formula & symmetry & system & measured & functional & remark & result \\
\hline
orthorhombic GaRh$_{2}$Zr & Immm & - & - & r²SCAN & doubtful: two programs disagree under PBEsol & c 6.969 Å \\
tetragonal Ga$_{4}$BAs$_{5}$ & I$\bar{4}$m2 & -2% uniaxial strain along [100] & - & HSE06 & - & c 28.13 Å; crystallographic density D$_{x}$ 5.345 g/cc; ⟨d$_{NN}$⟩ 2.353 Å; distance from boron to the closest atom in its first coordination shell 2.202 Å; longest center-to-vertex distance in the B coordination polyhedron 2.233 Å; avg. transverse strain ε$_{T}$ 0.405 % \\
rhombohedral FeBiO$_{3}$ & R3c & -1% biaxial strain in the (10-10) plane & unstrained FeBiO3 (R3c): density = 8.39 g/cm³ (polycrystal, X-ray); unstrained FeBiO3 (R3c): a = 5.58, c = 13.857 Å (powder X-ray diffraction) & HSE06 & - & c 13.84 Å; crystallographic density D$_{x}$ 8.362 g/cc; ⟨d$_{NN}$⟩ 1.996 Å; distance from oxygen to the closest atom in its first coordination shell 1.939 Å; longest center-to-vertex distance in the O coordination polyhedron 2.605 Å; perpendicular strain ε$_{⊥}$ along the (10$\bar{1}$0) normal 0.980 % \\
rhombohedral Lu$_{4}$Ba$_{3}$O$_{9}$ & R3 & -1.2% biaxial strain in the (10-10) plane & unstrained Lu4Ba3O9 (R3): a = 6.03, c = 24.753 Å (diffraction) & r²SCAN & - & c 24.57 Å; crystallographic density D$_{x}$ 8.198 g/cc; ⟨d$_{NN}$⟩ 2.256 Å; distance from oxygen to the closest atom in its first coordination shell 2.147 Å; longest center-to-vertex distance in the O coordination polyhedron 2.355 Å; perpendicular strain ε$_{⊥}$ along the (10$\bar{1}$0) normal 0.882 % \\
trigonal silver fulminate (AgNCO) & - & - & a = 15.427, c = 5.726 Å (trigonal, single crystal, X-ray diffraction), density = 3.796 g/cm³ (trigonal, single crystal, X-ray density, X-ray diffraction) & r²SCAN & - & c 5.675 Å; crystallographic density D$_{x}$ 3.762 g/cc; ⟨d$_{NN}$⟩ 1.430 Å; distance from nitrogen to the closest atom in its first coordination shell 1.175 Å \\
orthorhombic ordered Cd$_{0.5}$Mg$_{0.5}$S$_{0.5}$Te$_{0.5}$ & Pmm2 & -0.75% biaxial strain in the (100) plane & - & r²SCAN & - & c 6.017 Å; crystallographic density D$_{x}$ 4.299 g/cc; ⟨d$_{NN}$⟩ 2.580 Å; distance from sulfur to the closest atom in its first coordination shell 2.482 Å; longest center-to-vertex distance in the S coordination polyhedron 2.597 Å \\
rhombohedral Pb$_{4}$SnSe$_{4}$Te & R3m & - & - & r2SCAN+rVV10 & doubtful: two programs disagree under rVV10 & c 53.48 Å \\
tetragonal ZrScS & P4/nmm & - & - & r²SCAN & doubtful: the cell may not be fully relaxed & c 9.230 Å \\
alpha-PbO & - & -1.5% uniaxial strain along [001] & unstrained PbO (tetragonal, P4/nmm): a = 3.976, c = 5.025 Å & r2SCAN+rVV10 & doubtful: the pseudopotential, basis or grid may have caused an error & c 4.914 Å \\
wurtzite CdSe & P63mc & +1% biaxial strain in the (10-10) plane & unstrained CdSe (cadmoselite, wurtzite type, P63mc): density = 5.66 g/cm³ (X-ray density); unstrained CdSe (wurtzite, P63mc): a = 4.3, c = 7.007 Å & HSE06 & - & c 7.159 Å; crystallographic density D$_{x}$ 5.427 g/cc; ⟨d$_{NN}$⟩ 2.663 Å; distance from cadmium to the closest atom in its first coordination shell 2.663 Å; longest center-to-vertex distance in the Cd coordination polyhedron 2.678 Å; perpendicular strain ε$_{⊥}$ along the (10$\bar{1}$0) normal -1.041 % \\
hexagonal ordered RbAgSe$_{0.5}$Te$_{0.5}$ & P$\bar{6}$m2 & -3% biaxial strain in the (10-10) plane & - & HSE06 & - & c 9.912 Å; crystallographic density D$_{x}$ 5.226 g/cc; ⟨d$_{NN}$⟩ 2.988 Å; distance from selenium to the closest atom in its first coordination shell 2.689 Å; longest center-to-vertex distance in the Se coordination polyhedron 2.744 Å; perpendicular strain ε$_{⊥}$ along the (10$\bar{1}$0) normal 1.812 % \\
rhombohedral BiGaMg$_{2}$O$_{6}$ & R3 & -4.5% biaxial strain in the (10-10) plane & - & r²SCAN & - & c 13.32 Å; crystallographic density D$_{x}$ 6.792 g/cc; ⟨d$_{NN}$⟩ 1.955 Å; distance from magnesium to the closest atom in its first coordination shell 1.950 Å; longest center-to-vertex distance in the Mg coordination polyhedron 2.172 Å; perpendicular strain ε$_{⊥}$ along the (10$\bar{1}$0) normal 3.772 % \\
orthorhombic Cs$_3$TaO$_2$S$_2$ & Imm2 & - & - & r²SCAN & doubtful: two programs disagree under PBEsol & c 7.695 Å \\
tetragonal In$_{2}$MgGeN$_{4}$ & I$\bar{4}$2m & -1% biaxial strain in the (100) plane & - & HSE06 & - & c 9.172 Å; crystallographic density D$_{x}$ 5.932 g/cc; ⟨d$_{NN}$⟩ 1.967 Å; distance from germanium to the closest atom in its first coordination shell 1.870 Å; longest center-to-vertex distance in the Ge coordination polyhedron 1.870 Å; perpendicular strain ε$_{⊥}$ along the (100) normal 1.100 % \\
rhombohedral AlInO$_{3}$ & R3m & +1.5% uniaxial strain along [11-20] & - & r²SCAN & - & c 17.88 Å; crystallographic density D$_{x}$ 5.758 g/cc; ⟨d$_{NN}$⟩ 1.933 Å; distance from indium to the closest atom in its first coordination shell 2.158 Å; longest center-to-vertex distance in the In coordination polyhedron 2.194 Å; avg. transverse strain ε$_{T}$ -0.492 % \\
SrCu2Te2 & I4/mmm & -2.4% uniaxial strain along [100] & - & HSE06 & - & c 14.29 Å; crystallographic density D$_{x}$ 6.407 g/cc; ⟨d$_{NN}$⟩ 2.830 Å; distance from copper to the closest atom in its first coordination shell 2.670 Å; longest center-to-vertex distance in the Cu coordination polyhedron 2.920 Å; avg. transverse strain ε$_{T}$ 0.425 % \\
orthorhombic AuAs & Imma & - & - & GGA-PBEsol & doubtful & c 4.235 Å \\
tetragonal Ni$_{4}$W & I4/m & +1% uniaxial strain along [100] & unstrained Ni4W (tetragonal b.c., ordered, I4/m): a = 5.73, c = 3.553 Å (X-ray diffraction) & r²SCAN & - & c 3.499 Å; crystallographic density D$_{x}$ 12.21 g/cc; ⟨d$_{NN}$⟩ 2.499 Å; distance from nickel to the closest atom in its first coordination shell 2.496 Å; longest center-to-vertex distance in the Ni coordination polyhedron 2.563 Å; avg. transverse strain ε$_{T}$ -0.368 % \\
MnOsAl & P4/nmm & +2% uniaxial strain along [100] & - & r²SCAN & - & c 9.271 Å; crystallographic density D$_{x}$ 11.95 g/cc; ⟨d$_{NN}$⟩ 2.501 Å; distance from aluminum to the closest atom in its first coordination shell 2.497 Å; longest center-to-vertex distance in the Al coordination polyhedron 2.890 Å; avg. transverse strain ε$_{T}$ -0.661 % \\
FeF4 & Cmmm & -0.75% uniaxial strain along [100] & - & r2SCAN+rVV10 & not the ground state & c 3.001 Å; crystallographic density D$_{x}$ 3.631 g/cc; ⟨d$_{NN}$⟩ 1.795 Å; distance from fluorine to the closest atom in its first coordination shell 1.703 Å; longest center-to-vertex distance in the F coordination polyhedron 1.933 Å \\
Ca2Co3Au & R-3m & +1% biaxial strain in the (10-10) plane & - & r²SCAN & - & c 14.07 Å; crystallographic density D$_{x}$ 7.244 g/cc; ⟨d$_{NN}$⟩ 2.711 Å; distance from cobalt to the closest atom in its first coordination shell 2.520 Å; longest center-to-vertex distance in the Co coordination polyhedron 3.356 Å; perpendicular strain ε$_{⊥}$ along the (10$\bar{1}$0) normal -0.686 % \\
B3Al2N3P2 & R3m & - & - & r²SCAN & doubtful: two programs disagree under PBEsol & c 45.22 Å \\
rhombohedral Sr$_{2}$KO$_{6}$I & R$\bar{3}$ & +0.75% biaxial strain in the (11-20) plane & - & r²SCAN & - & c 14.25 Å; crystallographic density D$_{x}$ 4.666 g/cc; ⟨d$_{NN}$⟩ 2.074 Å; distance from potassium to the closest atom in its first coordination shell 2.557 Å; longest center-to-vertex distance in the K coordination polyhedron 2.603 Å; perpendicular strain ε$_{⊥}$ along the (11$\bar{2}$0) normal -0.643 % \\
rhombohedral ordered Mg$_{0.4}$Cd$_{0.2}$Zn$_{0.4}$O & R$\bar{3}$m & +1.5% uniaxial strain along [1-100] & - & r²SCAN & - & c 37.71 Å; crystallographic density D$_{x}$ 5.999 g/cc; ⟨d$_{NN}$⟩ 2.140 Å; distance from oxygen to the closest atom in its first coordination shell 2.105 Å; longest center-to-vertex distance in the O coordination polyhedron 2.340 Å; avg. transverse strain ε$_{T}$ -0.401 % \\